NH4MnPO4·H2O (Pmn21): calculated and measured properties

Volume: expt.: 8.78 Å³/atom (21 K, diffraction); 8.86 Å³/atom (295 K, diffraction); 8.80 Å³/atom (2 K, diffraction) | calculated: r2SCAN+U+rVV10 8.65 Å³/atom
Density: expt.: 2.49 g/cm³ (orthorhombic) | calculated: r2SCAN+U+rVV10 2.55 g/cm³